Computed values

With PBE+D3(BJ), we obtain for NbW2MoSe8 (P3m1) a V/N of 20.1 Å^3/atom.
Calculations on AlW3Mo4 (P2) with DFT-PBEsol yield a DOS within ~0.2 eV of EF of 0.554 states/eV per atom.
With rev-vdW-DF2, we obtain for GeSiC2 (P-6m2, no. 187) a V/N of 15.1 Å^3/atom.
With DFT (LDA), we obtain for Hg8SSe3Te4 (C2/m, no. 12) a DOS within ~0.4 eV of EF of 0.464 states/eV per atom.
Calculations on Sc2GaAlS6 (R3, no. 146) (-2% [0001] uniaxial strain) with WC yield a theoretical band-gap energy of 1.33 eV.
With DFT-PBE, we obtain for Al2NP (R3m, no. 160) a density of 2.683 g/cc, a mean nearest-neighbor separation of 2.059 Å, a lattice parameter a of 3.485 Å, a c-axis lattice parameter of 34.94 Å and a mean distance between the Al site and its first-shell neighbors of 2.137 Å.
Calculations on Ti3Mo3C4Si2 (P3m1, no. 156) (constrained to the Ti3Ta3C4Si2 lattice) with DFT-PBEsol yield a DOS within ~0.4 eV of EF of 0.525 states/eV per atom.
Calculations on KLi6BiO6 (R-3m) (+1.5% uniaxial strain along [1-100]) with PET-OMAD-S+D3(BJ) (machine-learned potential) yield an E_strained − E_unstrained of 0.718 meV per atom and a longitudinal stress in uniaxial tension (+) or compression (−) of 1.574 GPa.
With DFT-PBEsol, we obtain for Hf5CN4 (C2/m, no. 12) (remark: doubtful: it includes the strain energy of another functional's geometry) an E_f of -1.75 eV per atom.
Calculations on Zr3Si3N8 (C2) with DFT (r2SCAN) yield an effective mass of electrons of 0.72 m_e.
Calculations on Ge7Sn (P3m1, no. 156) with PET-OMat-S (machine-learned potential) yield a V/N of 25.5 Å^3/atom.
Calculations on Cu2CoGa (Fm-3m) with SCAN yield a theoretical band-gap energy of 0.00 eV.
Calculations on MgZn3O4 (P3m1) (+1.5% uniaxial strain along [0001]) with DFT-PBEsol yield an average transverse strain of -0.477 %.
Calculations on delta-titanium(II) hydride (Fm-3m, no. 225) with DFT-PBEsol yield a DOS within ~0.2 eV of EF of 0.566 states/eV per atom and a mean Fermi speed of 1.933 10⁵ m/s.
As measured, AlSb (F-43m) has a highest zone-centre phonon of 319 cm⁻¹ (infrared reststrahlen reflectivity). Calculations on wurtzite aluminium antimonide with DFT-PBE (remark: without LO-TO splitting) yield a highest phonon wavenumber at q = 0 (without LO–TO splitting) of 311 cm⁻¹.
With MACE-MPA-0 (machine-learned potential), we obtain for Y4PO4Cl (P2/m, no. 10) a frequency of the lowest Γ-point optical mode (negative values denote imaginary frequencies) of 98.46 cm⁻¹.
Calculations on Sn7C (Cm, no. 8) with DFT-PBE yield a V/N of 31.2 Å^3/atom.
Calculations on Sr2HfSnO6 (P4/mcc, no. 124) with MS2 (remark: doubtful) yield an effective mass of electrons of 0.45 m_e.
Calculations on TaNbV3Mn (R3m, no. 160) (+1% equibiaxial strain in (0001)) with PET-MAD-S 1.6 (machine-learned potential) yield an E_strained − E_unstrained of 2.759 meV per atom and an avg. in-plane stress (+ = tension) of 3.101 GPa.
Experimentally, LiNbO3 (R3c) has an optical gap of 3.7 eV (298 K). Calculations on paraelectric LiNbO3 (R-3c) with DFT-PBEsol yield a theoretical band-gap energy of 2.55 eV.
Calculations on MoOS (P4/nmm, no. 129) with LDA+U yield a V/N of 13.6 Å^3/atom.
With DFT-PBE, we obtain for PdNiGe2 (P21/m, no. 11) (+4.5% equibiaxial strain in (010)) a maximum first-shell bond length around palladium of 3.050 Å and a strain perpendicular to the (010) plane of -6.776 %.
Calculations on PdNiSi2 (P4mm, no. 99) (1.5 GPa) with DFT-PBEsol yield a DOS within ~0.2 eV of EF of 0.281 states/eV per atom and a mean Fermi speed of 6.394 10⁵ m/s.
With vdW-DF-cx, we obtain for MnTiO2Br2 (Pmm2, no. 25) an E_f of -2.05 eV per atom.
Calculations on α-lithium metaaluminate (R-3m, no. 166) (-2.4% equibiaxial strain in (0001)) with rigid-ion Morse (force field) yield an E_strained − E_unstrained of 15.91 meV per atom and an avg. in-plane stress (+ = tension) of -13.93 GPa.
With DFT-PBEsol, we obtain for InGa2ScN4 (P3m1, no. 156) (-1% [0001] uniaxial strain) a lattice parameter a of 3.352 Å, a c-axis lattice parameter of 10.71 Å, a density of 5.660 g/cc, a mean nearest-neighbor separation of 1.995 Å, a min. Ga–1NN distance of 1.931 Å and a maximum first-shell bond length around gallium of 2.017 Å.
Calculations on Pb2BiNbO6 (Pmm2) with r2SCAN+rVV10 yield an E_f of -1.81 eV per atom.
With PET-OMat-S (machine-learned potential), we obtain for Pb3AsPO8 (R3m, no. 160) (2 GPa) a V/N of 14.3 Å^3/atom.
Calculations on Ba2TiSnO6 (Fm-3m) (-0.8% biaxial strain in the (001) plane) with DFT-PBEsol yield a theoretical band-gap energy of 3.06 eV.
With PW91+SOC, we obtain for TiAg (P-6m2) (at 7.5 GPa) a DOS within ~0.2 eV of EF of 1.187 states/eV per atom and a mean Fermi speed of 2.783 10⁵ m/s.
Calculations on BaCu (Pm-3m) with revPBE (remark: doubtful: it includes the strain energy of another functional's geometry) yield an energy relative to the P63/mmc phase of 185.7 meV per atom.
With GFN1-xTB (tight binding), we obtain for Ru6Ir (P-3m1, no. 164) (6 GPa) a V/N of 13.9 Å^3/atom.